## alpha-trizinc divanadate
HSE06 results
computed smallest direct gap: 4.40 eV
computed energy gap including spin-orbit interaction: 4.33 eV
measured: band gap 2.96 eV (powder, UV-vis absorption edge with integrating sphere)

## cobalt indium telluride CoIn2Te4 (space group #121)
r2SCAN+rVV10 results
computed smallest direct gap: 1.03 eV
computed energy gap including spin-orbit interaction: 0.81 eV